First-principles data

We ran r2SCAN on Ca3 O7 Ti2 in No. 36 and found that its volume is 11.9 Å³/atom. When Cu1 In1 Mg2 Se4 in No. 8 is calculated with HSE06, the volume is 25.7 Å³/atom. When Pt in Fm-3m (no spin) is calculated with r2SCAN+rVV10, the volume is 15.1 Å³/atom. Experiment gives Pt (Fm-3m) a volume of 15.08 Å³/atom (diffraction). We ran r2SCAN on Zr5Ga6 in Cmmm and found that its volume is 18.9 Å³/atom. When Ca2Sn3O8 in R-3m is calculated with r2SCAN+rVV10, the volume is 13.8 Å³/atom. We ran rev-vdW-DF2 on silicon diselenide (SiSe₂) in No. 14 and found that its volume is 26.4 Å³/atom. Measurements on SiSe2 (Ibam) find a volume of 28.25 Å³/atom (diffraction). We ran r2SCAN+rVV10 on In2 Mg3 Se6 in No. 166 and found that its volume is 24.6 Å³/atom. We ran r2SCAN on Cr1 Ir5 in No. 65 and found that its volume is 13.9 Å³/atom. When CaAl2Si6O16 in P1 is calculated with r2SCAN, the volume is 14.1 Å³/atom. When Cu2 Fe2 O5 Se2 Sr3 in No. 139 is calculated with r2SCAN, the volume is 15.1 Å³/atom. We ran r2SCAN+rVV10 on N4 Y1 Zr3 in No. 221 and found that its volume is 12.5 Å³/atom. We ran r2SCAN on Co5 Ge1 Mn6 in No. 156 and found that its volume is 11.9 Å³/atom. We ran r2SCAN on Ho1 Pd2 Si1 in No. 62 and found that its volume is 17.3 Å³/atom. We ran r2SCAN on Ir29 W3 in No. 221 (NM calculation) and found that its volume is 14.3 Å³/atom. When Co1 Cr1 Ge1 in No. 194 is calculated with r2SCAN, the volume is 12.5 Å³/atom. In the lab, it shows a volume of 12.43 Å³/atom (300 K, diffraction). When Mo3 Sc2 Si4 in No. 62 is calculated with r2SCAN, the volume is 15.5 Å³/atom.